First-principles data

AlGeTaO6 [P2/c] by r²SCAN+U → mean atomic volume 10.2 Å3/atom
Cu3V2O8 [R-3m] by r²SCAN+U → mean atomic volume 10.9 Å3/atom [measured: Cu3V2O8 (P-1): volume 11.98 Å³/atom (diffraction)]